First-principles data

Crystal; Space group; experimental value; Functional; Remark; Result
NbBi; I41md, tetragonal; -; DFT (LDA); doubtful; "VRH shear modulus G 46.97 GPa; Hill-averaged Young's modulus 125.4 GPa; elastic stiffness c11 177.0 GPa; elastic stiffness c12 143.1 GPa; elastic stiffness c13 89.51 GPa; elastic stiffness c33 157.1 GPa"
LaAg; Pm-3m, cubic; volume = 26.58 Å³/atom (diffraction); DFT-PBE; -; atomic volume 28 Å³/atom